In the lab, SbSeBr (SbSI type, Pnma) shows a band gap of 1.84 eV.
Task: estimate the rVV10 result for SbSeBr in P3m1, No. 156.
Answer: theoretical electronic band gap 0.8 eV

Task: estimate the r2SCAN meta-GGA result for Rh2PtAl in P4/mmm.
Answer: ρλ figure of merit for basal-plane transport 7.859 10⁻¹⁶ Ω m² and out-of-plane (c-axis) ρλ product 7.280 10⁻¹⁶ Ω m²

Q: What does vdW-DF-C09 give for VHfCN in P4/nmm?
A: The density of states within about 0.2 eV of the Fermi energy is 0.429 states/eV per atom.

Q: What does r2SCAN meta-GGA give for Sn3Pb2Si3 in Amm2 (at 1 GPa)?
A: The distance from tin to the furthest atom in its first coordination sphere is 2.894 angstrom and the volume change is -1.981 %.

Task: estimate the DFT-LDA result for NbCdBr4 in C2/m.
Answer: density of states within about 0.2 eV of the Fermi energy 0.515 states/eV per atom

In the lab, Y2O2S (P-3m1) shows a band gap of 4.6 eV.
Q: What does MVS give for hexagonal Y2O2S in P-3m1?
A: The theoretical electronic band gap is 3.7 eV.

In the lab, unstrained CdS (hexagonal, P63mc) shows a band gap of 2.42 eV.
Q: What does HISS give for rock-salt CdS in Fm-3m (-0.5% biaxial strain in the (110) plane)?
A: The theoretical electronic band gap is 1.7 eV.

Q: What does SevenNet-l3i5 (machine-learned potential) give for silver germanide (Ag2Ge) in P-1, No. 2?
A: The maximum phonon frequency at Γ (simulation cell) is 129.0 1/cm.

Q: What does HISS give for palladium telluride (PdTe5) in P2/m, No. 10 (+5.4% shear deformation between [100] and [010])?
A: The density of states within about 0.2 eV of the Fermi energy is 0.253 states/eV per atom, the E_strain is 6.692 meV per atom and the τ is 1.474 GPa.

Task: estimate the HSE12s result for the Ag-Zn compound Ag2Zn in I4/mmm, No. 139 (under biaxial strain of -1.2% in the (100) plane) (remark: doubtful).
Answer: E_strain 1.164 meV per atom

Q: What does RPA@r²SCAN give for VAu in P21/m?
A: The E_form is 0.0 eV atom⁻¹.

Task: estimate the PBEsol+SOC result for ordered PrAgZn0.5Hg0.5Ga2 in C222, No. 21.
Answer: total magnetic moment per atom 0.4 μB per atom

Q: What does SCAN+rVV10 give for LaAg4Zn in Cmmm?
A: The E_form is -0.2 eV atom⁻¹.

Q: What does optB88-vdW give for SnPb3Te4 in Pm-3m?
A: The K_0 is 37 GPa.

Task: estimate the DFT (PBEsol) result for BeSiAs2 in Pna21.
Answer: volume 19 A^3/atom

Task: estimate the PET-OMat-S (machine-learned potential) result for sodium cadmium antimonide (NaCdSb) in P4/nmm, No. 129 (remark: without LO-TO splitting).
Answer: highest Γ-point phonon frequency 139 1/cm

Q: What does BEEF-vdW give for the Ru-Rh compound RuRh3 in Pmmm, No. 47 (remark: doubtful)?
A: The average band velocity magnitude at E_F is 4.121 10⁵ m/s.

Task: estimate the rVV10 result for the Nb-Ni compound Nb2Ni in I4/mcm, No. 140.
Answer: theoretical electronic band gap 0.0 eV

Q: What does MACE-MPA-0 (machine-learned potential) give for scandium gallium aluminum nitride (Sc3GaAl2N6) in P3m1, No. 156?
A: The minimum optical phonon frequency ω_min at the Γ point (imaginary modes negative) is 70.46 1/cm.

Task: estimate the r2SCAN meta-GGA result for the Ru-Al compound RuAl5 in P-3m1, No. 164.
Answer: density of states within about 0.2 eV of the Fermi energy 0.421 states/eV per atom, direction-averaged Drude plasma frequency 8.550 eV, basal-plane Drude plasma energy ħω_p 8.625 eV, Drude ħω_p (c-axis component) 8.397 eV, product of resistivity and electron mean free path, averaged over directions 7.424 10⁻¹⁶ Ω m² and ρλ figure of merit for basal-plane transport 7.472 10⁻¹⁶ Ω m²

Q: What does AM05 give for RbLiHgTe in F-43m?
A: The volume is 31 A^3/atom.

Q: What does DFT-LDA give for the Cu-In compound CuIn in P63/mmc, No. 194 (uniaxial [1-100] strain of -3%)?
A: The density of states within about 0.2 eV of the Fermi energy is 0.408 states/eV per atom, the average band velocity magnitude at E_F is 10.64 10⁵ m/s, the E_strain is 2.412 meV per atom and the axial stress under uniaxial loading (tensile positive) is -1.274 GPa.

In the lab, unstrained Bi2Te2Se (kawazulite, rhombohedral tetradymite-type, R-3m) shows a band gap of 0.3 eV (single crystal, 295 K, infrared reflectance with Kramers-Kronig analysis).
Task: estimate the PBE0 result for tetradymite-type Bi2Te2Se in R-3m, No. 166 (+3% uniaxial deformation along [1-100], cell otherwise fixed).
Answer: theoretical min. direct gap 1.128 eV

Q: What does DFT (PBEsol) give for ordered Cd0.6Hg0.4S in R3m, No. 160 (uniaxial [0001] strain of -3%)?
A: The volume is 25 A^3/atom.